Simulation summary

Within PBEsol, EuB<sub>6</sub> in Pm-3m, no. 221 is found to have a net moment of 0.97 μB/atom. In the lab, it shows a saturation moment per atom of 1 μB (cubic hexaboride).
Ni<sub>6</sub>Al<sub>5</sub>Ge in Cmmm, no. 65 was studied in r2SCAN+rVV10, where its energy of formation equals -0.58 eV/atom.
CrAu<sub>2</sub>Ni in I-4m2, no. 119 (-2.4% [110] uniaxial strain) was studied in MACE-MPA-0 (machine-learned potential), where its volume equals 15.3 Å³/atom.
Within rMS-RPBEl, W<sub>3</sub>TiC<sub>2</sub>Ge<sub>2</sub> in P3m1, no. 156 is found to have a volume of 13.2 Å³/atom.